{"compound": "LiOs2CuO6", "space_group": "R32, rhombohedral", "method": "r²SCAN", "remark": "doubtful: it includes the strain energy of another functional's geometry", "formation energy [eV per atom]": -1.15}
{"compound": "Na3Li2F5", "space_group": "R-3m", "method": "PET-MAD-S 1.6 (machine-learned potential)", "lowest optical phonon at the zone centre (negative if imaginary) [cm⁻¹]": 83.42}
{"compound": "HfTi3", "space_group": "P4/mmm, tetragonal", "system": "shear strain of +6.75% between the [110] and [001] directions", "method": "PET-OMAD-S (machine-learned potential)", "energy relative to the unstrained cell [meV/atom]": 11.72, "shear stress [GPa]": 3.147}
{"compound": "Zr5C2N3", "space_group": "R-3m, rhombohedral", "method": "r²SCAN", "lattice constant a [Å]": 3.282, "lattice constant c [Å]": 40.17, "density [g/cm³]": 6.941, "mean distance to the nearest neighbour [Å]": 2.305}
{"compound": "PtCuAl3", "space_group": "P3m1, trigonal", "system": "(0001) plane strained biaxially by +2%, remaining dimensions unchanged", "method": "GGA-PBE", "density of states within about 0.2 eV of the Fermi level [states/eV per atom]": 0.194, "energy relative to the unstrained cell [meV/atom]": 10.69, "mean in-plane stress, positive in tension [GPa]": 5.232}
{"compound": "NaFeAlF6", "space_group": "Imma, orthorhombic", "method": "PBE+U", "largest spin moment on one atom [μB]": 3.790}
{"compound": "beta-FeB", "space_group": "Pnma", "method": "revTPSS", "net magnetic moment [μB per atom]": 0.63, "expt.": "saturation moment per atom 0.56 μB (extrapolated to 0 K)"}
{"compound": "IrRuCo2", "space_group": "P4/mmm", "method": "GGA-PBE", "Drude plasma energy (along c) [eV]": 7.191, "resistivity times mean free path, ρλ (mean over directions) [10⁻¹⁶ Ω m²]": 4.619, "resistivity times mean free path, ρλ (in the basal plane) [10⁻¹⁶ Ω m²]": 4.642, "resistivity times mean free path, ρλ (along c) [10⁻¹⁶ Ω m²]": 4.573}
{"compound": "rock-salt ZrN", "space_group": "Fm-3m, cubic", "method": "GGA-PBEsol", "density of states within about 0.2 eV of the Fermi level [states/eV per atom]": 0.329, "mean Fermi velocity [10⁵ m/s]": 10.30, "shear modulus (Hill average) [GPa]": 159.9, "Young's modulus (Hill average) [GPa]": 400.7, "elastic constant C11 [GPa]": 589.2, "elastic constant C12 [GPa]": 110.4, "expt.": "shear modulus 153 GPa (rock salt, average shear modulus), Young's modulus 510 GPa (fcc), C11 471 GPa (295 K, neutron scattering), C12 88 GPa (295 K, neutron scattering)"}
{"compound": "Cr2CoGa", "space_group": "Fm-3m", "method": "SevenNet-l3i5 (machine-learned potential)", "formation energy [eV per atom]": 0.09}
{"compound": "FeBr2", "system": "freestanding sheet, isotropic in-plane strain of +4%", "method": "HSE", "remark": "doubtful: this k-mesh is coarse for a metal", "work function [eV]": 5.45}
{"compound": "AsPN2Cl4", "space_group": "Cm, monoclinic", "method": "PBE+D3(BJ)", "volume [Å³ per atom]": 23.8}